First-principles data

Q: What does PBE give for VTaC2 (space group No. 123)?
A: The elastic stiffness constant C13 is 128.6 GPa, the elastic stiffness constant C33 is 670.2 GPa, the elastic stiffness constant C44 is 174.1 GPa, the VRH Poisson's ratio is 0.224, the longitudinal wave velocity of the polycrystalline aggregate is 7.533 km/s and the aggregate shear-wave velocity VS is 4.491 km/s.

Q: What does r2SCAN give for ordered InP0.6As0.4 (space group No. 160)?
A: The harmonic mean of the directional hole effective masses is 0.117 mₑ.

Task: estimate the r2SCAN result for PdPt4Ni3 (space group P4mm) (remark: doubtful: it includes the strain energy of another functional's geometry).
Answer: formation enthalpy -0.07 eV atom⁻¹

Q: What does r2SCAN give for copper(I) selenide (Cu2Se) (space group No. 224)?
A: The V/N is 23.2 Å^3/atom.
Experiment gives Cu2Se (F-43m) a volume of 16.60 Å³/atom (diffraction).

Q: What does PBE+D3 give for PbBaCs2I6 (space group No. 123)?
A: The formation enthalpy is -1.65 eV atom⁻¹.

Q: What does PBE give for Co6WTa (space group No. 187) (spins ferromagnetic)?
A: The length of lattice vector a is 5.141 Å, the unit-cell edge length c is 4.132 Å, the density is 12.61 g/cm^3 and the mean nearest-neighbour (NN) spacing is 2.495 Å.

Task: estimate the RPBE+U result for CoRh2O4 (space group Fd-3m) (at 2 GPa).
Answer: magnetization M 0.43 μB per atom

Task: estimate the mBJ result for Mn2OS (space group No. 11).
Answer: magnetization M 0.00 μB per atom

Q: What does rSCAN give for rock-salt lanthanum monosulfide (space group No. 225) (at 0.5 GPa)?
A: The V/N is 25.3 Å^3/atom.
Measurements on LaS (Fm-3m) at ambient pressure find a volume of 25.08 Å³/atom (diffraction).

Task: estimate the PBE result for ordered Sn0.5Si0.5O2 (space group No. 69) (remark: doubtful).
Answer: harmonic mean of the directional hole effective masses 1.570 mₑ

Task: estimate the revPBE result for α-MnS (space group Fm-3m) (at 3 GPa) (remark: not the ground state).
Answer: density of electronic states g(E) within roughly 0.2 eV on either side of the Fermi level 0.484 states/eV per atom, average Fermi velocity 5.434 10⁵ m/s, spin polarization around the Fermi energy 2.37 % and maximum site-projected spin moment 4.074 μ_B
As measured, MnS (α, Fm-3m) at ambient pressure has an ordered moment of 5 μB (for Mn, low temperature, neutron diffraction).

Task: estimate the SevenNet-l3i5 (machine-learned potential) result for lithium bismuthate (LiBiO3) (space group No. 167).
Answer: wavenumber of the lowest-lying optical phonon at the Brillouin zone centre (negative if imaginary) -151.7 cm^-1